Task: estimate the DFT (r2SCAN) result for WNiCu2 (Pmm2).
Answer: formation energy 0.0 eV/atom

Q: What does DFT (r2SCAN) give for CrAgAl2 (P4/nmm)?
A: The largest atomic magnetic moment is 2.26 μB, the magnetization is 0.00 T, the absolute DOS spin polarization at E_F is 0.00 % and the energy advantage of parallel spin alignment over the best alternative arrangement is -57 meV per magnetic atom.

Task: estimate the DFT (r2SCAN) result for Ag2ScRuO5 (P-1).
Answer: computed bandgap 0.7 eV

Task: estimate the DFT (r2SCAN) result for SmCuHg (P63/mmc) (remark: 4f moments left out).
Answer: net magnetization 0.0 Bohr magnetons per atom

Task: estimate the r2SCAN+U result for Cr₂ThO₄ (I4₁/a).
Answer: largest atomic magnetic moment 2.92 μB, magnetization 0.00 T and energy advantage of parallel spin alignment over the best alternative arrangement -218 meV per magnetic atom

Task: estimate the DFT (r2SCAN) result for SnSi₆ (C2/m).
Answer: net magnetization 0.0 Bohr magnetons per atom

Q: What does DFT (r2SCAN) give for LaZr₃N₅ (P6̄m2)?
A: The computed direct gap E_g^dir is 0.66 eV.

Q: What does DFT (r2SCAN) give for K₇LiSi₈ (Pa3̄)?
A: The atomic volume is 30 Å3/atom.

Task: estimate the r2SCAN+rVV10 result for VSb₃S₆ (Cmcm).
Answer: largest atomic magnetic moment 1.64 μB, magnetization 0.09 T and energy advantage of parallel spin alignment over the best alternative arrangement 4 meV per magnetic atom

Q: What does DFT (r2SCAN) give for Y2GeAs2 (P3m1)?
A: The bulk modulus K is 73 GPa.

Task: estimate the r2SCAN+D4 result for Li2CdGe (P63/mmc).
Answer: density 4.52 g/cc, decomposition energy (negative if stable) -20 meV atom⁻¹ and DOS at the Fermi level 0.07 per eV per atom

Q: What does DFT (r2SCAN) give for ZnHfRuO6 (P321)?
A: The largest atomic magnetic moment is 1.43 μB, the magnetization is 0.23 T, the absolute DOS spin polarization at E_F is 100 % and the energy advantage of parallel spin alignment over the best alternative arrangement is 12 meV per magnetic atom.

Q: What does B3LYP give for P₂O₅ (C2)?
A: The computed direct gap E_g^dir is 7.47 eV, the density is 2.36 g/cc and the decomposition energy (negative if stable) is 29 meV atom⁻¹.
Measurements on P2O5 (phase not stated) find a density of 2300 kg/m³, or 2.3 g/cm³ (298 K).

Task: estimate the DFT (r2SCAN) result for PaN₂ (Fm3̄m).
Answer: atomic volume 13 Å3/atom

Task: estimate the r2SCAN+U result for orthorhombic perovskite CaCrO₃.
Answer: bulk modulus K 194 GPa
Experimentally, it has a bulk modulus of 189 GPa (perovskite, 298 K, high-pressure x-ray diffraction).

Q: What does r2SCAN+rVV10 give for AgAt (F4̄3m)?
A: The density is 7.03 g/cc and the decomposition energy (negative if stable) is 60 meV atom⁻¹.

Q: What does DFT (r2SCAN) give for Sr₆Ge (C2/m) (remark: the magnetic order is undecided)?
A: The largest atomic magnetic moment is 0.06 μB, the magnetization is 0.01 T and the absolute DOS spin polarization at E_F is 10 %.

Q: What does r2SCAN+U give for BaCo₂RuO₅ (Cm) (remark: the magnetic order is undecided)?
A: The net magnetization is 0.1 Bohr magnetons per atom.

Q: What does DFT (r2SCAN) give for CoPd₂Au₆Zn₉ (P3̄1m)?
A: The density is 12.66 g/cc, the decomposition energy (negative if stable) is 21 meV atom⁻¹, the atomization energy per atom is 2.87 eV/atom and the DOS at the Fermi level is 0.27 per eV per atom.

Q: What does DFT (r2SCAN) give for Zr₂Mo₃O₁₀ (P1̄)?
A: The net magnetization is 0.0 Bohr magnetons per atom.

Q: What does isotropic Eliashberg theory in PBEsol give for LaCoC (P4₂/mmc)?
A: The isotropic Migdal–Eliashberg critical temperature is 0.0 K.

Q: What does DFT (r2SCAN) give for MgZnBeO₃ (Pmn2₁)?
A: The atomic volume is 9 Å3/atom.

Task: estimate the DFT (r2SCAN) result for Ni₄GeAs(111) surface (Pnma) (no spin).
Answer: γ_surf 1.1 J/m^2

Q: What does r2SCAN+U give for CsFeBP₃O₁₁ (Pnma)?
A: The atomic volume is 14 Å3/atom.
Measurements on it find a volume of 13.38 Å³/atom (293 K, diffraction).